Ca3P4 (calcium phosphide) in Fdd2 | r2SCAN | optical permittivity ε_opt 9.52 | ε_ion 6.63 | n 3.09 | birefringence Δn 0.437 | reflectivity below the band gap 0.261 | αe 27.6 Å³ per formula unit
Rb2CoF6 (rubidium cobalt fluoride) in Fm-3m | r2SCAN+U and HSE06 | optical permittivity ε_opt 2.19 | ε_ion 2.47 | n 1.48 | birefringence Δn 0.000 | reflectivity below the band gap 0.037 | αe 10.1 Å³ per formula unit
grumiplucite (Bi2HgS4) | r2SCAN and r2SCAN+rVV10 | optical permittivity ε_opt 10.0 | ε_ion 34.9 | n 3.16 | birefringence Δn 0.285 | reflectivity below the band gap 0.270 | αe 31.8 Å³ per formula unit
Li2Nb4O11 (lithium niobium oxide) in C2/m | HSE06 | optical permittivity ε_opt 3.62 | n 1.90 | birefringence Δn 0.222 | reflectivity below the band gap 0.097 | αe 25.8 Å³ per formula unit
Cd2Zn2TeSe3 in C2 | HSE06 | optical permittivity ε_opt 6.42 | n 2.53 | birefringence Δn 0.026 | reflectivity below the band gap 0.188 | αe 32.7 Å³ per formula unit
InNbF6 (indium niobium fluoride) in R-3 | HSE06 | optical permittivity ε_opt 2.48 | n 1.57 | birefringence Δn 0.056 | reflectivity below the band gap 0.050 | αe 11.9 Å³ per formula unit
silicon phosphide in R-3m | r2SCAN and r2SCAN+rVV10 | optical permittivity ε_opt 8.92 | ε_ion 0.67 | n 2.99 | birefringence Δn 0.504 | reflectivity below the band gap 0.248 | αe 7.09 Å³ per formula unit
alpha-chromium oxyhydroxide in R3m | HSE06 | optical permittivity ε_opt 3.95 | n 1.99 | birefringence Δn 0.148 | reflectivity below the band gap 0.109 | αe 4.07 Å³ per formula unit; vs measured: CrO(OH) (phase not stated): refractive index = 2.155 (at 589 nm, in the basal plane)
spinel MgSc2Se4 in Fd-3m | r2SCAN | optical permittivity ε_opt 6.61 | ε_ion 8.02 | n 2.57 | birefringence Δn 0.000 | reflectivity below the band gap 0.194 | αe 27.1 Å³ per formula unit
BaAg2CuV2O8 in P-1 | HSE06 | optical permittivity ε_opt 4.23 | n 2.06 | birefringence Δn 0.050 | reflectivity below the band gap 0.120 | αe 23.7 Å³ per formula unit
BaYAgO3 (barium yttrium silver oxide) in P2_1/m | HSE06 | optical permittivity ε_opt 3.95 | n 1.99 | birefringence Δn 0.059 | reflectivity below the band gap 0.109 | αe 13.2 Å³ per formula unit
KVP2S7 in C2 | HSE06 | optical permittivity ε_opt 4.66 | n 2.16 | birefringence Δn 0.451 | reflectivity below the band gap 0.135 | αe 35.0 Å³ per formula unit
NiAlCr4S8 (nickel aluminum chromium sulfide) in F-43m | HSE06 | optical permittivity ε_opt 8.55 | n 2.92 | birefringence Δn 0.000 | reflectivity below the band gap 0.240 | αe 41.3 Å³ per formula unit
monocalcium aluminate in P2_1/m | HSE06 | optical permittivity ε_opt 3.01 | n 1.73 | birefringence Δn 0.015 | reflectivity below the band gap 0.072 | αe 6.92 Å³ per formula unit; vs measured: CaAl2O4 (P21/c): refractive index = 1.643 (at 589 nm, single value), size of the birefringence = 0.02 (single crystal, at 589 nm)
Ni2O(BO3) in Pnma | r2SCAN+U and HSE06 | optical permittivity ε_opt 6.84 | ε_ion 3.96 | n 2.61 | birefringence Δn 0.629 | reflectivity below the band gap 0.200 | αe 10.0 Å³ per formula unit
Rb2HgSnTe4 (rubidium mercury tin telluride) in I-42m | HSE06 | optical permittivity ε_opt 7.05 | n 2.65 | birefringence Δn 0.532 | reflectivity below the band gap 0.205 | αe 45.7 Å³ per formula unit
Mg3ZnO4 (magnesium zinc oxide) in Pm-3m | r2SCAN | optical permittivity ε_opt 3.43 | ε_ion 8.91 | n 1.85 | birefringence Δn 0.000 | reflectivity below the band gap 0.089 | αe 8.05 Å³ per formula unit
PtGeS4 in C2/m | r2SCAN and r2SCAN+rVV10 | optical permittivity ε_opt 9.49 | ε_ion 4.17 | n 3.08 | birefringence Δn 0.826 | reflectivity below the band gap 0.260 | αe 20.7 Å³ per formula unit
strontium zinc oxysulfide in Cmc2_1 | r2SCAN | optical permittivity ε_opt 4.24 | ε_ion 5.67 | n 2.06 | birefringence Δn 0.163 | reflectivity below the band gap 0.120 | αe 9.67 Å³ per formula unit
silver gallium oxide in R3m | r2SCAN (remark: has imaginary modes) | optical permittivity ε_opt 5.58 | n 2.36 | birefringence Δn 0.076 | reflectivity below the band gap 0.164 | αe 6.69 Å³ per formula unit | maximum polar LO phonon wavenumber 654 cm⁻¹
Sn3TeSe8 in R-3m | HSE06 | optical permittivity ε_opt 10.5 | n 3.24 | birefringence Δn 0.919 | reflectivity below the band gap 0.280 | αe 58.8 Å³ per formula unit
BPSe4 in I-4 | r2SCAN | optical permittivity ε_opt 7.02 | ε_ion 1.47 | n 2.65 | birefringence Δn 0.009 | reflectivity below the band gap 0.204 | αe 22.2 Å³ per formula unit
Ca2PtO4 (calcium platinum oxide) in Pbam | HSE06 | optical permittivity ε_opt 4.47 | n 2.11 | birefringence Δn 0.375 | reflectivity below the band gap 0.128 | αe 11.2 Å³ per formula unit
olivine-type LiInSiO4 | r2SCAN | optical permittivity ε_opt 3.13 | ε_ion 6.08 | n 1.77 | birefringence Δn 0.034 | reflectivity below the band gap 0.077 | αe 7.65 Å³ per formula unit
InGa2N3 (indium gallium nitride) in Cmc2_1 | r2SCAN | optical permittivity ε_opt 6.14 | ε_ion 4.97 | n 2.48 | birefringence Δn 0.030 | reflectivity below the band gap 0.180 | αe 11.4 Å³ per formula unit; vs measured: InGa2N3 (alloy, P63mc): electronic permittivity = 5.48 (film, NIR-UV spectroscopic ellipsometry)
YBiCu2O2Se2 in P4mm | HSE06 | optical permittivity ε_opt 8.42 | n 2.90 | birefringence Δn 0.174 | reflectivity below the band gap 0.237 | αe 22.9 Å³ per formula unit
MgCd4Se5 (magnesium cadmium selenide) in I-4 | r2SCAN and r2SCAN+rVV10 | optical permittivity ε_opt 5.87 | ε_ion 3.13 | n 2.42 | birefringence Δn 0.001 | reflectivity below the band gap 0.173 | αe 41.2 Å³ per formula unit
PbC4NH5S2 in P-1 | r2SCAN | optical permittivity ε_opt 4.53 | ε_ion 4.55 | n 2.13 | birefringence Δn 0.477 | reflectivity below the band gap 0.130 | αe 22.1 Å³ per formula unit
MgGaAlTeSe3 in P1 | r2SCAN and r2SCAN+rVV10 | optical permittivity ε_opt 5.89 | ε_ion 2.67 | n 2.43 | birefringence Δn 0.065 | reflectivity below the band gap 0.173 | αe 27.8 Å³ per formula unit
La8GaAl7O24 (lanthanum gallium aluminum oxide) in Pm-3m | r2SCAN (remark: has imaginary modes) | optical permittivity ε_opt 4.48 | n 2.12 | birefringence Δn 0.000 | reflectivity below the band gap 0.129 | αe 56.2 Å³ per formula unit | maximum polar LO phonon wavenumber 747 cm⁻¹
Na3Ga(HPO4)(PO4)(OH) in C2/m | r2SCAN | optical permittivity ε_opt 2.41 | n 1.55 | birefringence Δn 0.033 | reflectivity below the band gap 0.047 | αe 14.7 Å³ per formula unit | maximum polar LO phonon wavenumber 3761 cm⁻¹
LiSrPO4 in P61 | r2SCAN | optical permittivity ε_opt 2.62 | ε_ion 5.07 | n 1.62 | birefringence Δn 0.008 | reflectivity below the band gap 0.056 | αe 7.41 Å³ per formula unit